Simulation summary

formula & space group & case & theory & remark & result & lab value \\
\hline
Sr3AlO4F & I4/mcm & - & r²SCAN+U ΔSCF, scaled to measurement & - & estimated E_abs (Ce³⁺, lowest 4f→5d) 3.33 eV & - \\
KNF5 & P-1 & - & r2SCAN meta-GGA & the magnetic order is undecided & maximum on-site magnetic moment 0.48 μ_B; Js 0.10 T; energy of the lowest non-ferromagnetic order relative to the ferromagnetic state 0.0 meV per magnetic atom & - \\
Mg5TeS4 & I4/mmm & - & HSE06 hybrid DFT & - & theoretical VBM–CBM gap 2.39 eV & - \\
Cd2ZnSe2S (010) & Cmc21 & - & r²SCAN+rVV10 & - & γ_surf 0.49 J/m2 & - \\
Sb2AsS2 & C2/m & - & HSE06 hybrid DFT & - & theoretical VBM–CBM gap 0.64 eV & - \\
SbTe2 (0001) & P-3m1 & - & r²SCAN+rVV10 & - & electron work function 5.20 eV & - \\
TiMo5 & C2/m & - & r2SCAN meta-GGA & 57% if the elements aren't told apart & dominant facet family's share of the equilibrium crystal shape (ECS) area 20 % & - \\
MgCrVO4 & Imma & - & r²SCAN+U & - & theoretical density 4.31 g cm⁻³; decomposition energy ΔEd (compound minus competing phases) 5 meV atom⁻¹ & - \\
Y3InN (211) & Pm-3m & - & r²SCAN+rVV10 & - & γ_surf 1.62 J/m2 & - \\
DyTiSbO6 & P312 & - & r2SCAN meta-GGA & - & mean atomic volume 12.5 A^3/atom & - \\
La2InTe & Cmcm & - & r²SCAN+rVV10 & - & net magnetization 0.00 μ_B/atom & - \\
Ge3Sb4O12 & I-43d & - & r2SCAN meta-GGA & - & shear modulus 37 GPa; Young's modulus E 84 GPa & - \\
ThScGe4 & Amm2 & - & r2SCAN meta-GGA & - & mean atomic volume 21.0 A^3/atom & - \\
NaGaTe2 & I4/mcm & temperature: 300 & Boltzmann equation in PET-MAD, on a structure that the potential relaxed and DFT didn't & - & average κL at room temperature (MLIP, BTE) 0.93 W m⁻¹ K⁻¹; κL along the highest-κL direction (BTE, MLIP, 300 K) 1.81 W m⁻¹ K⁻¹; Boltzmann-transport lattice thermal conductivity κl along the poorest-conducting direction at room temperature from a machine-learned force field 0.50 W m⁻¹ K⁻¹; lattice thermal conductivity anisotropy ratio κ_max/κ_min at room temperature (BTE, machine-learned potential) 3.64; mean phonon thermal conductivity κph at room temperature for isotopically pure material (Boltzmann transport, machine-learned force field) 0.96 W m⁻¹ K⁻¹; mean relative phonon linewidth at room temperature (BTE, machine-learning potential) 5.50 % & - \\
ScFe4Si2 (110) & Pnnm & - & RPBE & - & RPBE ΔE_ads(*H) -0.60 eV; RPBE ΔE_ads(*S) -2.31 eV; hydrogen adsorption energy minus sulfur adsorption energy calculated with the RPBE functional 1.72 eV & - \\
TlInS2-II & - & - & r²SCAN+rVV10 & - & theoretical VBM–CBM gap 0.89 eV & TlInS2 (layered, C2/c): band gap = 2.28 eV (fundamental absorption edge) \\
Mn6BP & C2 & - & r2SCAN meta-GGA & - & net magnetization 0.00 μ_B/atom & - \\
ZnAlAsS & Pmn21 & - & r²SCAN+rVV10 & - & theoretical density 3.94 g cm⁻³; cohesive energy of the solid 3.67 eV per atom & - \\
Ba7Cu24MgO32 & Fmm2 & - & HSE06 hybrid DFT & - & ΔHf -1.19 eV per atom & - \\
La3Sn4 & Cmcm & - & DFT (PBEsol) & - & mean atomic volume 30.0 A^3/atom & - \\
AgI & F-43m & - & r²SCAN+rVV10 & - & ΔHf -0.25 eV per atom & formation enthalpy = -14.91 kcal/mol (zinc blende (γ)) \\
Fe2WO6 (010) & Pbcn & on: anion, u: Fe 1.5 & r²SCAN+U with 1.5 eV on Fe & - & ΔE_H* (anion site) -0.82 eV & - \\
Pd20CuAu15 & C2/m & non-spin-polarized & r2SCAN meta-GGA & - & mean atomic volume 15.9 A^3/atom & - \\
SrLaNiRuO6 (11-1) & Pc & - & r2SCAN meta-GGA & may be polar & γ_surf 1.48 J/m2 & - \\